First-principles data

sodium-doped SnSe containing 35 mol% SnS, with a dopant concentration of 10^19.86 cm⁻³, grown at 480 °C and anion share 1 by VASP (PBEsol with hybrid band edges) (remark: in holes, at the solubility limit) → log10 of the doping limit per cm³ 20.07
Li2RhIr (space group P-3m1) by r2SCAN (remark: the magnetic order is undecided) → largest atomic moment 0.35 μB, magnetisation 0.06 T, size of the spin polarisation at Fermi level 13 %, lead of parallel spins over the best other order 0.0 meV per magnetic atom
Cu(100) + 1 Cu + 2 Si (structure 558017) by our DFT code (PBEsol) → energy from the start -0.01 eV
HO–Si(μ-CH2)Si–H surface dimer (strain ε = +1.5%) by PBE → strain and crowding energy 0.01 eV per dimer, ionisation energy 4.76 eV
ordered CuBr0.5Cl0.5 (space group I-42d) by r2SCAN+rVV10 → net magnetic moment 0.00 μB/atom
TiCoCuSn (space group F-43m) by r2SCAN → bulk modulus 151 GPa
SiHMe(N1CCC1)2, 150 °C by B3LYP-D3(BJ) → reaction energy on oxide -0.73 eV
Li2CdGeSe4 (space group I-4) by HSE06 → theoretical least direct gap 2.84 eV; vs experiment: Li2CdGeSe4 (Pna21): band gap = 2.5 eV (powder, diffuse reflectance)
Ge:B,Sb grown at 800 °C with [B] = 10^20.12 cm⁻³ and [Sb] = 10^19.1 cm⁻³ by VASP (PBEsol) → log10 of the holes per cm³ 20.08, log10 of the compensating charge per cm³ 18.89, log10 of the solubility per cm³ 19.54, supersaturation 0.229 eV
BiICl2 (space group C2/m) by vdW-DF3-opt2 → density 4.86 g/cm³
nordenskiöldine (CaSn(BO3)2) by r2SCAN+rVV10 → formation energy -2.68 eV/atom
Pt/Pd/Rh(111) (ε = −1.5%) by VASP (RPBE) → d-band centre -2.21 eV, lowest exchange energy with the second layer 0.07 eV, height of OH above the scaling line 0.22 eV, overpotential of oxygen reduction 0.375 V, overpotential of hydrogen evolution 0.07 V
ordered Sr0.5Ca0.5O (space group R-3m) by evGW0 → theoretical band gap 6.17 eV
BiCuOSe (bismuth copper selenium oxide) (space group P4/nmm) by HSE06 → theoretical band gap 1.18 eV; vs experiment: band gap = 0.8 eV (tetragonal ZrCuSiAs type, powder, 300 K, UV-Vis diffuse reflectance)
Au3RhCl6 (space group R-3) by HSE06 → theoretical band gap 2.19 eV
Y2ZrSb2 (space group I4/mmm), (001) surface by r2SCAN+rVV10 → work function 4.03 eV
Li2NiF4 (space group Cmmm) by a learned potential, on slabs that it relaxed and DFT didn't → mean surface energy of the equilibrium shape, from slabs that a learned potential relaxed and DFT didn't 0.42 J/m², share of the equilibrium shape on its main form of face, from slabs that a learned potential relaxed and DFT didn't 33 %, flatness of the equilibrium shape, from slabs that a learned potential relaxed and DFT didn't 1.01, elongation of the equilibrium shape, from slabs that a learned potential relaxed and DFT didn't 1.14, sphericity of the equilibrium shape, from slabs that a learned potential relaxed and DFT didn't 0.92
ThIrP (space group P63/mmc) by r2SCAN → density 12.62 g/cm³, energy above competing phases 18 meV/atom, cohesive energy 6.87 eV/atom, states at Fermi level 0.44 per eV per atom
Sc2Ni2PbBi (space group P-4m2), (001) surface plane by r2SCAN → adsorption energy of whole CH4 in r2SCAN -0.20 eV
SiO2: α-quartz with 2 O added, structure bc11dd by our DFT code (PBEsol) → energy from the start -2.28 eV
KNa3O2 (space group C2/m) by r2SCAN → density 2.30 g/cm³, cohesive energy 2.84 eV/atom
CeGeO4 (space group I41/a) by r2SCAN+U → density 6.35 g/cm³, energy above competing phases 22 meV/atom
Li2SnS3 (space group C2/m) by r2SCAN+rVV10 → density 3.52 g/cm³, cohesive energy 3.72 eV/atom; vs experiment: Li2SnS3 (monoclinic, C2/c): density = 3.507 g/cm³ (X-ray density)
ReO3-type uranic oxide, (100) surface plane by HSE06, with the vacuum from r2SCAN+rVV10 → ionisation energy by HSE06 7.93 eV, electron affinity by HSE06 at the most stable face 4.68 eV